Calculated properties

[r²SCAN] Ni15CuSi24 in P3m1, (20-21) surface, no spin: surface formation energy = 1.73 J m-2
[r2SCAN+rVV10] Cu2Ni3Se8 in C2/m: total magnetic moment per atom = 0.00 μB per atom
[r2SCAN+U] CoTeO4 in P21/c: maximum local magnetic moment = 2.62 Bohr magnetons, μ_0M_s = 0.00 T, magnetic energy difference ΔE = E_other − E_FM (lowest-energy other order) = -12 meV per magnetic atom
[r²SCAN] Sc4Sn2C in I4/mmm: shear modulus μ = 52 GPa, Young's modulus E = 129 GPa
[r2SCAN, from the Fermi surface] Mn2Co3Ga in Cmmm: average plasma frequency ω_p = 3.55 eV
[r2SCAN+U] BaCu2O2 in I41/amd: density ρ = 5.99 g/cm^3, E_compound − E_competing phases = -43 meV atom⁻¹
[r²SCAN] Sc2Mn3Co in Cmcm, (110) surface: work function = 3.44 eV
[the study of doping limits (r2SCAN, against HSE06's band edges)] Sc3IrO6 in R-3: n-type Fermi-level limit below E_C = 2.33 eV, p-type Fermi-level pinning energy above the valence-band maximum = -1.21 eV, doping limit (lesser of n-type and p-type) = -1.21 eV
[r²SCAN] Cd2ZnSe3 in Imm2: ΔH_f = -0.79 eV atom⁻¹
[r2SCAN+rVV10] NbHTe2 in P63/mmc: average surface energy of the equilibrium crystal shape = 0.40 J m-2, percentage of total facet area from the dominant form in the equilibrium morphology = 72 %, Wulff shape flatness = 6.35, crystal elongation from the Wulff construction = 1, Wulff crystal sphericity = 0.57, E_f of a 5 nm nanoparticle = -0.440 eV atom⁻¹
[HSE06] C22F14 in C2/m: calculated minimum vertical gap between the valence and conduction bands = 2.97 eV [measured: C22F14 (P21/c): band gap 2.5 eV (film, 10 nm)]
[HSE06] HfWO4 in Cmmm: calculated band-gap energy = 0.71 eV
[RPBE] BaThPd2P2 in P63/mmc, (0001) face: energy of hydrogen adsorption with the revised Perdew–Burke–Ernzerhof (RPBE) functional = -0.42 eV
[r2SCAN+rVV10] CaFe2O4-type BaHo2O4 (remark: 4f moments left out): total magnetic moment per atom = 0.00 μB per atom
[r²SCAN] thortveitite-type Mg2As2O7 in C2/m: bulk elastic modulus = 116 GPa
[derived from HSE06, and from the study of doping limits (r2SCAN+rVV10, against HSE06's band edges)] Zn2Ge2SbAs3 in C2: doping-limit window width = 1.03 eV
[HSE06] Mn2GeSe4 in Pnma: calculated band-gap energy = 1.32 eV
[r2SCAN+rVV10] Cs8FeAu8I16Br7 in P1: ΔH_f = -0.84 eV atom⁻¹
[r2SCAN+rVV10] realgar (As4S4) in P21/c: cell volume per atom = 25.0 Å³ per atom [measured: volume 25.00 Å³/atom (293 K, diffraction)]
[G0W0@r2SCAN] Sn2O3 in R-3: calculated E_g^QP (G₀W₀) = 4.01 eV
[r²SCAN] CaCu2Al in R-3m, (10-11) face: surface formation energy = 0.98 J m-2
[HSE06] Sr3Ta2O7 in I4/mmm: cell volume per atom = 13.9 Å³ per atom
[r2SCAN, averaged at 300 K, over all directions] Li3Zn2SbO6 in C2/m: average hole effective mass = 2.59 m₀
[HSE06] CdSnSbP in Cc: calculated band-gap energy = 0.59 eV